DFT results

tetragonal Ti2VO6 in No. 136; r²SCAN+U; cell volume per atom: 10 Å³ per atom
triclinic Ba3Al4O9 in No. 2; DFT (r2SCAN); cell volume per atom: 16 Å³ per atom
monoclinic CaLaNb2O3N3 in No. 6; hybrid DFT (HSE06); cell volume per atom: 13 Å³ per atom
Sc2AsTe in R-3m; DFT (r2SCAN); cell volume per atom: 23 Å³ per atom
PdSi2 in Fm-3m; DFT (r2SCAN); cell volume per atom: 16 Å³ per atom
orthorhombic LuRhGe2 in No. 62; DFT (r2SCAN); cell volume per atom: 17 Å³ per atom
Cu3GeS4 in P-43m; r²SCAN+rVV10; cell volume per atom: 18 Å³ per atom [experimental value: Cu3GeS4 (C2/c): volume 28.57 Å³/atom (296 K, diffraction)]
Cr9C7N2 in Immm; DFT (r2SCAN); cell volume per atom: 9 Å³ per atom
orthorhombic silicon monosulfide in No. 36; r²SCAN+rVV10; cell volume per atom: 22 Å³ per atom
rhombohedral MgSc5O8 in No. 166; DFT (r2SCAN); cell volume per atom: 12 Å³ per atom
orthorhombic calcium titanate in No. 29; DFT (r2SCAN); cell volume per atom: 11 Å³ per atom [experimental value: CaTiO3 (Pnma): volume 11.17 Å³/atom (298 K, diffraction)]
HfNbBi2 in P4/nmm; r²SCAN+D4; cell volume per atom: 26 Å³ per atom
W3O6(P2O7) in P-62m; r²SCAN+rVV10; cell volume per atom: 14 Å³ per atom [experimental value: W3O6(P2O7) (Pnma): volume 13.77 Å³/atom (diffraction)]
CoNiP4 in P2/m; DFT (r2SCAN); cell volume per atom: 13 Å³ per atom
rhombohedral HfSnO3 in No. 160; r²SCAN+rVV10; cell volume per atom: 14 Å³ per atom
trigonal ZnInNS in No. 156; r²SCAN+rVV10; cell volume per atom: 17 Å³ per atom
tetragonal perovskite barium titanate; DFT (r2SCAN); cell volume per atom: 13 Å³ per atom [experimental value: volume 12.86 Å³/atom (diffraction)]
orthorhombic Cs4Al2O5 in No. 62; DFT (r2SCAN); cell volume per atom: 21 Å³ per atom
tetragonal CuNi3O4 in No. 140; r²SCANh; cell volume per atom: 9 Å³ per atom
hexagonal La5Si3O13 in No. 176; DFT (r2SCAN); cell volume per atom: 14 Å³ per atom
rhombohedral Tb3Al in No. 166; DFT (r2SCAN); cell volume per atom: 27 Å³ per atom
tetragonal Mg2Fe3GeSi2N8 in No. 81; DFT (r2SCAN); cell volume per atom: 11 Å³ per atom
cubic VCoP in No. 216; DFT (r2SCAN); cell volume per atom: 13 Å³ per atom
monoclinic Tl4CdNb2O8 in No. 5; hybrid DFT (HSE06); cell volume per atom: 22 Å³ per atom
orthorhombic zirconium titanate in No. 18; hybrid DFT (HSE06); cell volume per atom: 11 Å³ per atom
Na2SnS2F2 in R-3m; DFT (r2SCAN); cell volume per atom: 20 Å³ per atom
orthorhombic YB2C3 in No. 65; DFT (r2SCAN); cell volume per atom: 10 Å³ per atom
LiCu4B9C12N9I5 in P1; r²SCAN+rVV10; cell volume per atom: 14 Å³ per atom
cubic Sc3GeB in No. 221; DFT (r2SCAN); cell volume per atom: 19 Å³ per atom
CsGeCl3 in I-43m; r²SCAN+rVV10; cell volume per atom: 31 Å³ per atom
cubic Si19C4 in No. 218; DFT (r2SCAN); cell volume per atom: 19 Å³ per atom
trigonal Ta4C3SCl in No. 156; DFT (r2SCAN); cell volume per atom: 14 Å³ per atom